Calculated properties

We ran EAM (force field) on Pt12W (Im-3, #204) and found that its volume is 16.2 Å³ per atom.
When the (110) surface of Rb2RhCo2S4 (Fmmm) (7.4 Å film) is calculated with r2SCAN, the net moment is 0.47 μB per atom.
We ran HSE06 on the (111) facet of Rh3Ti (Pm-3m, #221) (11.0 Å thick layer) and found that its work function is 4.51 eV.
When P substituting for N (PN) (site 2 of 2) in magnesium cyanamide (MgCN2) (Pnma, #62) (on 1 of 16 sublattice sites) is calculated with PBE0, the computed widest gap near the Fermi level is 4.669 eV and the computed gap between filled and empty levels is 4.669 eV.
When RhIrLaAs2 (Cmme, #67) is calculated with PBEsol, the density of states within about 0.4 eV of the Fermi level is 0.593 states/eV per atom.
We ran HSE06 on the (100) facet of Ga2Rh2Sr (P4/nmm, #129) (6.5 Å thick layer) (remark: doubtful: it includes the strain energy of another functional's geometry) and found that its surface energy is 1.19 J/m².
We ran HISS on the (10-10) facet of Fe3La2 (P-3m1, #164) (7.0 Å thick layer) and found that its computed band gap is 0.00 eV.
We ran HSE06 on Lu substituting for Ca (site 1 of 2) in CaMoO4 (C2/m) (1 in 4) and found that its computed widest gap near the Fermi level is 3.438 eV, its computed gap between filled and empty levels is 1.147 eV, its net spin moment of the cell is 1 μB and its largest spin moment on one atom is 0.460 μB. Experimentally, undoped CaMoO4 (I41/a) has a band gap of 3.87 eV (powder, optical band gap).
When the (11-20) surface of Ru2RhCoAl4 (R3m) (10.4 Å film) is calculated with HSE06, the computed band gap is 0.00 eV.
When antifluorite beryllium carbide is calculated with HSE06, the bulk modulus is 213 GPa.
When a 2D form of Zn2CdSe3 (P21/m, #11) (2L) is calculated with HSE06+D3, the mean distance to the nearest neighbour is 2.538 Å, the height between the outermost atoms is 8.629 Å and the mean spacing of the layers is 5.356 Å.
We ran HSE06 on Sr substituting for Na in Na2B2Se7 (P-1) (1 in 8) and found that its substitution energy is -0.94 eV.
When P substituting for S in CaCu2GeS4 (I-42m) (1 in 16) is calculated with r2SCAN, the substitution energy is 1.58 eV.
When the (100) surface of PuCu2Si2 (I4/mmm) (3.9 Å film) is calculated with r2SCAN (remark: not the ground state), the computed band gap is 0.00 eV.
We ran PBEsol on neutral antisite Cu on the Al sublattice (CuAl) in Al2Cu9Sc (C2/m, #12) (cell size N_atoms = 36) and found that its density of states within about 0.4 eV of the Fermi level is 0.467 states/eV per atom.
When Au substituting for Co (AuCo) in GaCoGe (P4/nmm, #129) (on 1 of 8 sublattice sites) is calculated with PBEsol, the lattice constant a is 3.981 Å, the lattice constant c is 5.491 Å, the mean distance from the doped site to its 12 nearest neighbours is 2.692 Å and the change in volume per atom is 3.865 %.